Calculated properties

HSE06@PBE gives a (11-20)-oriented SnGeSSe surface (space group R3m, no. 160) (8.0 Å thin film) an ionization energy of 4.91 eV.

rigid-ion Morse (force field) gives ScZnAlO4 (space group R3m, no. 160) a c44 of 78.00 GPa, a Poisson's ratio νH in the Hill approximation of 0.340, an isotropic aggregate VP of 8.143 km/s, an isotropic aggregate VS of 4.009 km/s and a θD from the mean sound velocity of 609.0 K.

DFT (PBEsol) gives SnSiGe2O8 (space group P2, no. 3) an isotropic aggregate VS of 4.447 km/s and a θD from the mean sound velocity of 696.8 K.

SCAN gives a (110)-oriented ScAlN2 surface (space group P4/mmm, no. 123) (6.4 Å thin film) a CBM depth below vacuum of 2.06 eV.

PET-OMAD-S+D3(BJ) (machine-learned potential) gives a free-standing 2D crystal of Hf2ZrS3Se3 (space group Cm, no. 8) (2-layer) a cleavage energy of 0.73 J/m2.

optB88-vdW predicts that a (11-20)-oriented Mg2Zn2S3Se surface (space group P3m1, no. 156) (5.9 Å thin film) has a CBM depth below vacuum of 3.22 eV.

DFT (LDA) predicts that a (010)-oriented WMo3 surface (space group Cmmm, no. 65) (4.4 Å thin film) (remark: doubtful: it includes the strain energy of another functional's geometry) has a surface energy of 3.17 J/m2.

PBE0@PBE predicts that a free-standing 2D crystal of 3R-tungsten disulfide (space group R3m, no. 160) (2-layer) (remark: doubtful) has a CBM depth below vacuum of 3.22 eV.

DFT (r2SCAN) gives Ti replacing Zr (6-fold site) in ZrWN2 (space group P-6, no. 174) (with 16.7% titanium) a N(E) within ~0.4 eV of EF of 0.152 states/eV per atom.

DFT (PBE) predicts that a neutral Si vacancy defect (site 1 of 4) in SnGeSi4N8 (space group Pm, no. 6) (cell size N_atoms = 28) has an average outward movement of the atoms coordinating the defect site of 0.107 Å and a maximum atomic displacement in the host lattice of 0.325 Å.

PW91 gives a (010)-oriented FeCoAs2 surface (space group Pmn2_1, no. 31) (15.6 Å thin film) (remark: doubtful) a workfunction of 4.75 eV.

PET-MAD-S 1.6 (machine-learned potential) gives S replacing N (next to 6 W) in TaW2N3 (space group P-6m2, no. 187) (substituted fraction x = 1/12) a substitutional energy of 1.45 eV.

PBE0@PBE predicts that a (110)-oriented zinc-blende cadmium selenide surface (space group F-43m, no. 216) (10.8 Å thin film) has a CBM depth below vacuum of 3.84 eV. Measurements on CdSe (hexagonal, P63mc) find an electron affinity of 4.95 eV.

DFT (r2SCAN) gives Sr2TiFeO6 (space group P4/mmm, no. 123) a N(E) within ~0.4 eV of EF of 0.099 states/eV per atom, an electron spin polarization in an energy window around EF of 14.65 % and a largest on-site spin moment of 3.010 Bohr magnetons.

PET-OMat-S (machine-learned potential) predicts that SnSi2Ge3 (space group P3m1, no. 156) has a c44 of 35.00 GPa, a Poisson's ratio νH in the Hill approximation of 0.231, a HV (empirical estimate) of 5.867 GPa, an isotropic aggregate VP of 4.995 km/s, an isotropic aggregate VS of 2.956 km/s and a θD from the mean sound velocity of 335.9 K.

DFT (PBEsol) gives S replacing Cl in a sheet of yttrium monochloride (with 12.5% sulfur) a distance between the outermost atomic planes of 6.222 Å, an average nearest-neighbor distance at the 3-coordinate dopant site of 2.589 Å and an areal strain based on area per atom of 4.907 %.

r2SCAN+D3(BJ) predicts that a neutral As vacancy (site 2 of 5) in In7P2As5 (space group R3m) (42-atom cell) has a calculated ε(lowest unoccupied) − ε(highest occupied) of 0.000 eV.

DFT (PBEsol) gives a (100)-oriented Co3NiSi4 surface (space group P2_1, no. 4) (8.9 Å thin film) a workfunction of 4.86 eV.

DFT (PBEsol) gives a (10-10)-oriented Li5In4 surface (space group P-3m1, no. 164) (8.2 Å thin film) (remark: doubtful: the cells may differ in a second way, such as a distortion that only some of them made, so their differences needn't come from the stated change) a N(E) within ~0.2 eV of EF of 0.328 states/eV per atom.

DFT (r2SCAN) gives Zn replacing Al in CoAgAl2 (space group P4/mmm, no. 123) (substituted fraction x = 1/16) a N(E) within ~0.4 eV of EF of 0.277 states/eV per atom, an electron spin polarization in an energy window around EF of 10.89 %, a total magnetization of the cell of 4.853 Bohr magnetons and a largest on-site spin moment of 0.764 Bohr magnetons.

hybrid DFT (HSE06) gives Y replacing Hf in Zn2HfO4 (space group Fd-3m, no. 227) (substituted fraction x = 1/4) a calculated widest band gap in the vicinity of the Fermi level of 3.482 eV, a calculated ε(lowest unoccupied) − ε(highest occupied) of 0.000 eV, a total magnetization of the cell of 1 Bohr magnetons and a largest on-site spin moment of 0.130 Bohr magnetons.

AM05 predicts that Si replacing Al in In2AlAs2Sb (space group P3m1, no. 156) (substituted fraction x = 1/4) (remark: doubtful: it includes the strain energy of another functional's geometry) has a substitutional energy of 1.39 eV.

DFT (PBE) predicts that Br substituting for Se in a sheet of Sb2SeTe2 (under +0.75% of biaxial strain in its plane, 25% Br) (remark: doubtful) has a workfunction of 4.47 eV.

DFT (PBEsol) gives LaMn2Si2 (space group I4/mmm, no. 139) a volume per atom of 16.5 A^3/atom. Experimentally, it has a volume of 18.03 Å³/atom (diffraction).

DFT (PBE) gives a sheet of PbSe (space group Cmcm) (1 layer) an ionization energy of 4.38 eV.

DFT (PBE) gives Ag2InGaO4 (space group P-6m2) a unit-cell parameter a of 3.182 Å and a c-axis length of 25.34 Å.

DFT (PBEsol) predicts that a neutral O vacancy defect (site 1 of 2) in In2GaAlO6 (space group R3, no. 146) (cell size N_atoms = 40) has an average outward movement of the atoms coordinating the defect site of -0.032 Å and a maximum atomic displacement in the host lattice of 0.394 Å.

DFT (PBE) gives K3NaGa6 (space group I4mm, no. 107) (remark: doubtful) an electron effective mass m* of 0.23 m0.

r2SCAN+rVV10 gives a (100)-oriented LaCu2Si2 surface (space group I4/mmm, no. 139) (8.2 Å thin film) (remark: doubtful: it includes the strain energy of another functional's geometry) a surface energy of 1.75 J/m2.

HSE06+D3(BJ)-ATM gives a neutral In vacancy defect (next to 1 P and 3 Sb) in In5P2AsSb2 (space group Cm, no. 8) (cell size N_atoms = 30) a calculated ε(lowest unoccupied) − ε(highest occupied) of 0.000 eV.

LAK gives Hf2CN (space group R-3m, no. 166) a N(E) within ~0.4 eV of EF of 0.214 states/eV per atom.

DFT (PBEsol) gives RuCuAl4 (space group P21/m) a unit-cell parameter a of 4.129 Å, a unit-cell edge length b of 5.634 Å, a c-axis length of 8.290 Å, a mass density of 4.702 g cm⁻³, a mean nearest-neighbour distance of 2.488 Å and a β (conventional cell) of 93.31 °.